compound; space group; case; theory; mean atomic volume [Å3/atom]; experiment
La3Y3Bi3Te2Se; Cm; -; vdW-DF-cx; 31.0; -
WCoPt; Imm2; uniaxial strain ∥ [010]: +1%; r²SCAN; 13.7; -
Nb₂AlC; Cm; -; GGA-PBEsol; 14.3; -
scheelite-type HfSiO4; I41/a; +2.4% biaxial strain in the (110) plane; GGA-PBEsol; 10.0; unstrained HfSiO4 (I41/amd): volume = 10.73 Å³/atom (diffraction)